Calculated properties

| formula | symmetry | theory | volume [Å³ per atom] | observed |
|---|---|---|---|---|
| Mg6ZnGa | Amm2 | r²SCAN | 20.2 | - |
| LaNb2Fe9 | R-3m | r²SCAN | 14.4 | - |
| C10H4Br4N2 | P-1 | r2SCAN+rVV10 | 15.2 | volume 15.48 Å³/atom (110 K, diffraction) |
| Ca5CuZn4 | P4/mmm | r²SCAN | 23.9 | - |